Calculated properties

* Mn<sub>2</sub>Li<sub>3</sub>Au<sub>3</sub> [Pmmm, No. 47]: GGA-PBEsol (remark: not the ground state) volume 15.0 Å³/atom
* bismuth diselenide (BiSe<sub>2</sub>) [P-1, No. 2], at a pressure of 2 GPa: rVV10 volume 28.5 Å³/atom
* Al<sub>4</sub>PAsSb<sub>2</sub> [Cm, No. 8], uniaxial [001] strain of -3%: r²SCAN volume 24.9 Å³/atom
* TiNiPt<sub>2</sub>AlGa [Pmm2, No. 25], ordering with Pmm2 symmetry, 100% of pairs unlike: r²SCAN volume 14.2 Å³/atom
* TaNb<sub>3</sub>N<sub>4</sub> [Pmm2, No. 25]: GGA-PBEsol volume 10.4 Å³/atom
* Ca<sub>2</sub>TeSe<sub>2</sub> [I4/mmm, No. 139]: GGA-PBEsol volume 26.5 Å³/atom
* orthorhombic Re1 S8 Sn2 V1 [Imm2]: rVV10 volume 20.4 Å³/atom
* Ir<sub>3</sub>CuZn<sub>4</sub> [Cmcm, No. 63]: SevenNet-0 (machine-learned potential) volume 13.9 Å³/atom
* Sc<sub>4</sub>CSb<sub>2</sub> [I4/mmm, No. 139]: PET-OMat-S (machine-learned potential) volume 21.1 Å³/atom
* CsHg<sub>2</sub>TlTe<sub>4</sub> [I222, No. 23]: TM volume 39.2 Å³/atom
* ScAgSe<sub>2</sub> [P3m1, No. 156]: r²SCAN volume 23.8 Å³/atom
* C2H12Ga2N2 [P21/c]: PET-OMat-S+D3(BJ) (machine-learned potential) volume 9.8 Å³/atom
* C<sub>4</sub>H<sub>12</sub>Cl<sub>2</sub>CoN<sub>20</sub> [P4nc, No. 104]: r2SCAN+rVV10 volume 9.6 Å³/atom; vs experimental value: volume 10.23 Å³/atom (153 K, diffraction)
* Zn2ScPN4 [I-4]: GGA-PBEsol volume 11.3 Å³/atom
* L12 AgCu3 [Pm-3m]: EAM (force field) volume 13.5 Å³/atom
* CdLa<sub>2</sub>MnO<sub>6</sub> [R3, No. 146], ordering with R3 symmetry, 43% of pairs unlike: HSE volume 13.2 Å³/atom